Calculated properties

Calculations on a two-dimensional crystal of In₃Ga₅Se₈ (ε_biax = +2% in plane) with r²SCAN+D3(BJ) yield an electron effective mass of 0.17 electron masses. Calculations on simple cubic Bi (Pm-3m, cubic) with SCAN yield a volume of 33.8 Å³ per atom. Experimentally, Bi (R-3m) has a volume of 35.38 Å³/atom (diffraction). Calculations on tetragonal PrAu₂Al₂ (P4/nmm, tetragonal) (-0.75% (110) biaxial strain) with DFT-PBEsol (remark: doubtful) yield a density of states within about 0.2 eV of the Fermi level of 1.723 states/eV per atom, a spin polarisation near the Fermi level of 68.42 % and an energy relative to the unstrained cell of -5.460 meV/atom. With PBE+U, we obtain for PrCrTeO6 (P-31c) a formation energy of -2.51 eV per atom. With MACE-MPA-0 (machine-learned potential), we obtain for monoclinic LaSbO₃ (P2₁/m, monoclinic) (lattice fixed to that of LaAsO₃) (remark: without LO-TO splitting) a highest zone-center phonon of 672 cm⁻¹. Calculations on monoclinic Zn₄S₃Se (Pm, monoclinic) (+0.75% strain applied along the [001] axis) with DFT-r2SCAN yield a volume of 20.4 Å³ per atom. With MACE-MPA-0 (machine-learned potential), we obtain for monoclinic PdCo₂ (C2/c, monoclinic) a formation energy of 0.08 eV per atom. With SevenNet-l3i5 (machine-learned potential), we obtain for tetragonal PtNi₃Si₈ (P4/mmm, tetragonal) a shear modulus (Hill average) of 22.20 GPa, a Young's modulus (Hill average) of 63.72 GPa, an elastic constant C11 of 201.8 GPa, an elastic constant C12 of 127.5 GPa, an elastic constant C13 of 155.0 GPa and an elastic constant C33 of 201.2 GPa. With DFT-r2SCAN, we obtain for M'-type LuTaO₄ a shortest distance from Ta to its first shell of neighbours of 1.874 Å and a longest distance from Ta to its first shell of neighbours of 2.205 Å. With WC, we obtain for tetragonal SiO₂ (I-4m2, tetragonal) (+0.75% (100) biaxial strain) an electron effective mass of 0.89 electron masses. As measured, SiO2 (amorphous) has an electron mass of 0.5 m_e (film, tunnelling effective mass, thermally grown thin oxide, Fowler-Nordheim tunnelling). Calculations on rhombohedral GeCr₂SiS₆ (R3, rhombohedral) with DFT-HSE06 (remark: not the ground state) yield a largest spin moment on one atom of 3.156 μB. With LDA (VWN), we obtain for SOD-MgO (-2% (001) biaxial strain) a calculated band gap of 2.68 eV. In the lab, unstrained MgO (Fm-3m) shows a band gap of 7.8 eV.